{"formula": "(110)-oriented WTiB2 surface", "sg": "Amm2", "case": "t_film = 6.6 Å", "xc": "WC", "density of electronic states g(E) within roughly 0.2 eV on either side of the Fermi level [states/eV per atom]": 0.432}
{"formula": "(100)-oriented WSnCdO6 surface", "sg": "P42nm", "case": "t_film = 4.8 Å", "xc": "HISS", "remark": "doubtful: it includes the strain energy of another functional's geometry", "surface energy per unit area [J m⁻²]": 0.87}
{"formula": "Al2Ni", "sg": "I4/mmm", "case": "Zn on the Al site (Zn_Al) (10-fold site), 1/20 substitution", "xc": "DFT-HSE06", "density of electronic states g(E) within roughly 0.4 eV on either side of the Fermi level [states/eV per atom]": 0.311}
{"formula": "(11-20)-oriented Al3GaBAs5 surface", "sg": "R3m", "case": "t_film = 3.9 Å", "xc": "DFT-HSE06", "avg. NN distance r_NN [Å]": 2.267, "vertical distance between the film's topmost and bottommost nuclei [Å]": 2.614, "shortest interatomic contact [Å]": 1.972}
{"formula": "SnTiS4", "sg": "P3m1", "case": "neutral antisite S on the Sn sublattice (S_Sn) (site 2 of 2), 36 atoms per supercell", "xc": "r²SCAN+D3(BJ)", "average displacement of first-nearest-neighbor atoms away from the defect site [Å]": -0.108, "maximum host-atom displacement [Å]": 0.112}
{"formula": "Zr2Co", "sg": "I4/mcm", "experiment": "volume = 18.62 Å³/atom (diffraction)", "xc": "r²SCAN+rVV10", "mean atomic volume [Å3/atom]": 18.2}
{"formula": "CuClI", "sg": "C2/m", "case": "sheet, 1-layer", "xc": "r²SCAN+D3(BJ)", "density of electronic states g(E) within roughly 0.2 eV on either side of the Fermi level [states/eV per atom]": 0.734}
{"formula": "CoMoSi", "sg": "F-43m", "case": "Ni on the Co site (Ni_Co), 1/8 substitution", "xc": "DFT-PBEsol", "remark": "doubtful: the average over energy may be far from the value at the Fermi level itself, and can even change the other way", "density of electronic states g(E) within roughly 0.4 eV on either side of the Fermi level [states/eV per atom]": 1.200}
{"formula": "GaAlNi2Zr8", "sg": "P422", "xc": "DFT-r2SCAN", "mean atomic volume [Å3/atom]": 19.5}
{"formula": "Zn3TeS2", "sg": "Cmc21", "xc": "DD-r²SCANH", "calculated VBM–CBM gap [eV]": 3.20}
{"formula": "In3Al5N8", "sg": "Cm", "case": "Mg substituting for Al (site 4 of 5), 1 in 10", "xc": "DFT-r2SCAN", "calculated largest spacing between adjacent energy levels near the Fermi level [eV]": 2.055, "calculated E_gap (HOMO-LUMO) [eV]": 0.000}
{"formula": "V2AlTiC4", "sg": "P-1", "case": "neutral vacancy on the vanadium sublattice (v_V), 32-atom cell, chemical potentials of the pure elements", "xc": "DFT-HSE06", "remark": "doubtful: it includes the strain energy of another functional's geometry", "energy of formation [eV]": 7.51}
{"formula": "Sc3In2Te6", "sg": "C2/m", "case": "(010) surface, 12.3 Å film", "xc": "DFT-PBEsol", "density of electronic states g(E) within roughly 0.2 eV on either side of the Fermi level [states/eV per atom]": 0.426}
{"formula": "Zn5MgS2Se4", "sg": "Cm", "xc": "DFT-HSE06", "lattice constant a [Å]": 20.72, "cell length b [Å]": 3.991, "lattice constant c [Å]": 6.537, "density [g/cm^3]": 4.491, "avg. NN distance r_NN [Å]": 2.414, "lattice angle β of the conventional cell [degrees]": 90.10}
{"formula": "(100)-oriented Ga3V5 surface", "sg": "I-4m2", "case": "t_film = 9.1 Å", "xc": "DFT-PBEsol", "density of electronic states g(E) within roughly 0.2 eV on either side of the Fermi level [states/eV per atom]": 0.885}
{"formula": "gamma-WAg2O4", "sg": "Fd-3m", "experiment": "band gap = 3.21 eV (powder, diffuse reflectance)", "xc": "DD-RSH-CAM", "calculated VBM–CBM gap [eV]": 4.58}
{"formula": "(101)-oriented Ga3Nb5 surface", "sg": "I4/mcm", "case": "t_film = 11.3 Å", "xc": "DFT-HSE06", "density of electronic states g(E) within roughly 0.2 eV on either side of the Fermi level [states/eV per atom]": 0.621}
{"formula": "Mn3FeAl4", "sg": "P4/mmm", "case": "Ru substituting for Fe, 1 in 4", "xc": "DFT-r2SCAN", "remark": "doubtful", "density of electronic states g(E) within roughly 0.4 eV on either side of the Fermi level [states/eV per atom]": 0.527, "spin polarization near the Fermi level [%]": -33.75, "total magnetic moment per cell [μB]": 39.76, "largest local magnetic moment (spin contribution) [μB]": 3.397}
{"formula": "(100)-oriented Ni3GeSe4 surface", "sg": "I-42m", "case": "t_film = 13.4 Å", "xc": "DFT-PBEsol", "WF [eV]": 4.73}
{"formula": "PbSrSi", "sg": "Pnma", "xc": "DFT-r2SCAN", "mean atomic volume [Å3/atom]": 28.8}
{"formula": "AlPd14Nb", "sg": "P4/mmm", "case": "neutral antisite Nb on the Pd sublattice (Nb_Pd) (site 5 of 5), 32-atom cell, chemical potentials of the pure elements", "xc": "DFT-PBEsol", "energy of formation [eV]": -1.37}
{"formula": "SnGe3", "sg": "Cmcm", "case": "neutral vacancy on the Sn sublattice (V_Sn), 32 atoms per supercell", "xc": "DFT-PBEsol", "density of electronic states g(E) within roughly 0.4 eV on either side of the Fermi level [states/eV per atom]": 0.264}
{"formula": "(001)-oriented FeMn2 surface", "sg": "C2/m", "case": "t_film = 11.2 Å", "xc": "SOGGA", "remark": "doubtful: it includes the strain energy of another functional's geometry", "surface energy per unit area [J m⁻²]": 3.73}
{"formula": "Y2PdAg", "sg": "Fm-3m", "case": "Au substituting for Ag, 1 in 8", "xc": "r²SCAN+SOC", "remark": "doubtful: it includes the strain energy of another functional's geometry", "substitution energy E_sub [eV]": -1.29}
{"formula": "(11-20)-oriented RhSrF6 surface", "sg": "R-3m", "case": "t_film = 10.8 Å", "xc": "HISS", "remark": "doubtful: this k-mesh is coarse for a metal", "ionization potential [eV]": 10.39}
{"formula": "(110)-oriented RuZr5 surface", "sg": "P4/mmm", "case": "t_film = 9.2 Å", "xc": "DFT (LDA)", "density of electronic states g(E) within roughly 0.2 eV on either side of the Fermi level [states/eV per atom]": 1.169}
{"formula": "Ta10Ge5Si", "sg": "F222", "xc": "DFT-HSE06", "density of electronic states g(E) within roughly 0.4 eV on either side of the Fermi level [states/eV per atom]": 0.305}
{"formula": "L12 Fe3Pt", "sg": "Pm-3m", "xc": "PBEsol+DMFT", "maximum dynamically screened moment of a d shell in the paramagnetic state [μB]": 2.276, "largest instantaneous d-electron local moment [μB]": 2.645}
{"formula": "PtTi6Ge2", "sg": "P-62m", "case": "neutral antisite Ti on the Ge sublattice (Ti_Ge), 27 atoms per supercell", "xc": "r²SCAN+rVV10", "density of electronic states g(E) within roughly 0.4 eV on either side of the Fermi level [states/eV per atom]": 0.957}
{"formula": "NiPt3Se8", "sg": "R-3m", "case": "Au on the Pt site (Au_Pt), 1/12 substitution", "xc": "rVV10", "substitution energy E_sub [eV]": 1.48}
{"formula": "ScNiSn", "sg": "P-62m", "case": "(10-10) surface, 18.5 Å film", "xc": "BEEF-vdW", "density of electronic states g(E) within roughly 0.2 eV on either side of the Fermi level [states/eV per atom]": 0.555}
{"formula": "Ga7Ni3", "sg": "Im-3m", "case": "neutral vacancy on the Ga sublattice (V_Ga) (7-fold site), 40 atoms per supercell", "xc": "SOGGA", "density of electronic states g(E) within roughly 0.4 eV on either side of the Fermi level [states/eV per atom]": 0.320}